At the HSE12s level, Ag4In4Se3S5 (P1) shows a calculated band gap of 1.6 eV.
At the HISS level, a (001) slab of antiferroelectric sodium cyanide (19.4 Å thin film) shows a calculated band gap of 7.0 eV.
At the DFT-LDA level, a (100) slab of Sc4Bi2O (I4/mmm) (6.4 Å thin film) shows a calculated band gap of 0.0 eV.
According to HISS, a (010) slab of NiV2Se4 (C2/m) (6.7 Å thin film) has a calculated band gap of 0.0 eV.
At the HSE level, a (010) slab of Rb2LiVS4 (Fddd) (13.0 Å thin film) shows a calculated band gap of 2.3 eV.
According to HSE, a (11-20) slab of In2Al2PAs3 (P3m1) (10.3 Å thin film) has a calculated band gap of 1.9 eV.
At the DFT-LDA level, NbW2Ta (Immm) shows a calculated band gap of 0.0 eV.
At the HSE level, the (001) surface of Ti3Nb2C2N3 (I4/mmm) (10.8 Å film) shows a calculated band gap of 0.0 eV.
According to HSE, a (100) slab of InSbSe3 (Pnma) (10.1 Å thin film) has a calculated band gap of 1.3 eV. Experimentally, bulk InSbSe3 (Pnma) has a band gap of 0.92 eV (optical measurement).
According to HISS, a (110) slab of AgSnSb (F-43m) (7.1 Å thin film) has a calculated band gap of 0.2 eV.
According to SOGGA, MgCdZn2SeS3 (Cm) has a calculated band gap of 1.1 eV.
According to HSE, a (100) film of CoCu2Al4 (thickness ≈ 12 Å, indices referred to the ordered cell) has a calculated band gap of 0.0 eV.